DFT results

| compound | space group | expt. | functional | result |
|---|---|---|---|---|
| orthorhombic Cd2MgS3 | Imm2 | - | Boltzmann equation in r²SCAN+rVV10 | proportion of κL due to wave-like phonon tunnelling at 300 K (Boltzmann equation, r2SCAN) 1.20 %; κph anisotropy ratio (max/min, 300 K, r2SCAN-BTE) 1.59; lattice thermal conductivity along the least conductive direction at 300 K (dispersion-corrected r2SCAN) 6.56 W m⁻¹ K⁻¹; average relative linewidth ⟨Γ/ω⟩ at 300 K from the r2SCAN phonon Boltzmann equation 1.24 %; average lattice thermal conductivity at 300 K from the Boltzmann transport equation with r2SCAN 8.13 W m⁻¹ K⁻¹ |
| GeSi2S6 | C2/c | - | Boltzmann equation in r²SCAN+rVV10 | proportion of κL due to wave-like phonon tunnelling at 300 K (Boltzmann equation, r2SCAN) 6.05 %; κph anisotropy ratio (max/min, 300 K, r2SCAN-BTE) 1.34; lattice thermal conductivity along the least conductive direction at 300 K (BTE, r2SCAN) 3.14 W m⁻¹ K⁻¹; average relative linewidth ⟨Γ/ω⟩ at 300 K from the r2SCAN phonon Boltzmann equation 1.22 %; average lattice thermal conductivity at 300 K from the Boltzmann transport equation with r2SCAN 3.59 W m⁻¹ K⁻¹ |
| orthorhombic CaGaO4B | Ccc2 | - | Boltzmann equation in r²SCAN | proportion of κL due to wave-like phonon tunnelling at 300 K (Boltzmann equation, r2SCAN) 14.00 %; κph anisotropy ratio (max/min, 300 K, r2SCAN-BTE) 1.36; lattice thermal conductivity along the least conductive direction at 300 K (BTE, r2SCAN) 3.00 W m⁻¹ K⁻¹; average frequency-normalised phonon broadening at 300 K at the r2SCAN level 2.5 %; average lattice thermal conductivity at 300 K from the Boltzmann transport equation with r2SCAN 3.46 W m⁻¹ K⁻¹ |
| half-Heusler FeTaSb | - | thermal conductivity 8.8 W/(m K) (polycrystal, 295 K, laser flash) | Boltzmann equation in r²SCAN | proportion of κL due to wave-like phonon tunnelling at 300 K (Boltzmann equation, r2SCAN) 0.25 %; κph anisotropy ratio (max/min, 300 K, r2SCAN-BTE) 1.00; lattice thermal conductivity along the least conductive direction at 300 K (BTE, r2SCAN) 31.01 W m⁻¹ K⁻¹; average relative linewidth ⟨Γ/ω⟩ at 300 K from the r2SCAN phonon Boltzmann equation 0.40 %; average lattice thermal conductivity at 300 K from the Boltzmann transport equation with r2SCAN 31.01 W m⁻¹ K⁻¹ |
| orthorhombic inverse perovskite Ca3SiO | Pnma | - | Boltzmann equation in r²SCAN | proportion of κL due to wave-like phonon tunnelling at 300 K (Boltzmann equation, r2SCAN) 14.82 %; ratio of the largest to the smallest principal lattice thermal conductivity at 300 K calculated with r2SCAN 1.07; κ_lat along the lowest-conductivity axis (T = 300 K, r²SCAN) 3.40 W m⁻¹ K⁻¹; average frequency-normalised phonon broadening at 300 K at the r2SCAN level 2.5 %; average lattice thermal conductivity at 300 K from the Boltzmann transport equation with r2SCAN 3.50 W m⁻¹ K⁻¹ |
| Sn3S4 | C2/m | - | Boltzmann equation in r²SCAN+rVV10 | proportion of κL due to wave-like phonon tunnelling at 300 K (Boltzmann equation, r2SCAN) 13.65 %; κph anisotropy ratio (max/min, 300 K, r2SCAN-BTE) 3.85; lattice thermal conductivity along the least conductive direction at 300 K (BTE, r2SCAN) 0.57 W m⁻¹ K⁻¹; average relative linewidth ⟨Γ/ω⟩ at 300 K from the r2SCAN phonon Boltzmann equation 5.11 %; average lattice thermal conductivity at 300 K from the Boltzmann transport equation with r2SCAN 1.33 W m⁻¹ K⁻¹ |
| RaNb2O6 | C2221 | - | Boltzmann equation in r²SCAN | proportion of κL due to wave-like phonon tunnelling at 300 K (Boltzmann equation, r2SCAN) 30.38 %; κph anisotropy ratio (max/min, 300 K, r2SCAN-BTE) 1.33; lattice thermal conductivity along the least conductive direction at 300 K (BTE, r2SCAN) 1.79 W m⁻¹ K⁻¹; average relative linewidth ⟨Γ/ω⟩ at 300 K from the r2SCAN phonon Boltzmann equation 3.28 %; r²SCAN-calculated mean κph at 300 K 1.99 W m⁻¹ K⁻¹ |
| monoclinic VS3 | P2_1/m | - | Boltzmann equation in r²SCAN+rVV10 | proportion of κL due to wave-like phonon tunnelling at 300 K (Boltzmann equation, r2SCAN) 1.80 %; average relative linewidth ⟨Γ/ω⟩ at 300 K from the r2SCAN phonon Boltzmann equation 2.03 % |
| half-Heusler SnPtTi | - | - | Boltzmann equation in r²SCAN | proportion of κL due to wave-like phonon tunnelling at 300 K (Boltzmann equation, r2SCAN) 0.00 %; κph anisotropy ratio (max/min, 300 K, r2SCAN-BTE) 1.00; lattice thermal conductivity along the least conductive direction at 300 K (BTE, r2SCAN) 18.57 W m⁻¹ K⁻¹; average frequency-normalised phonon broadening at 300 K at the r2SCAN level 0.6 %; average lattice thermal conductivity at 300 K from the Boltzmann transport equation with r2SCAN 18.57 W m⁻¹ K⁻¹ |
| Y6NiSi2S14 | P3 | - | Boltzmann equation in r²SCAN | proportion of κL due to wave-like phonon tunnelling at 300 K (Boltzmann equation, r2SCAN) 14.28 %; average frequency-normalised phonon broadening at 300 K at the r2SCAN level 2.0 % |
| tetragonal In3CuSb2Te2 | P-4m2 | - | Boltzmann equation in r²SCAN+rVV10 | proportion of κL due to wave-like phonon tunnelling at 300 K (Boltzmann equation, r2SCAN) 1.07 %; κph anisotropy ratio (max/min, 300 K, r2SCAN-BTE) 1.29; lattice thermal conductivity along the least conductive direction at 300 K (BTE, r2SCAN) 5.83 W m⁻¹ K⁻¹; average relative linewidth ⟨Γ/ω⟩ at 300 K from the r2SCAN phonon Boltzmann equation 1.36 %; r²SCAN+rVV10 κl,avg at T = 300 K 7 W m⁻¹ K⁻¹ |
| rhombohedral ULa6O12 | R-3 | - | Boltzmann equation in r²SCAN | proportion of κL due to wave-like phonon tunnelling at 300 K (Boltzmann equation, r2SCAN) 9.31 %; ratio of the largest to the smallest principal lattice thermal conductivity at 300 K calculated with r2SCAN 1.21; κ_lat along the lowest-conductivity axis (T = 300 K, r²SCAN) 4.13 W m⁻¹ K⁻¹; average frequency-normalised phonon broadening at 300 K at the r2SCAN level 2.4 %; average lattice thermal conductivity at 300 K from the Boltzmann transport equation with r2SCAN 4.42 W m⁻¹ K⁻¹ |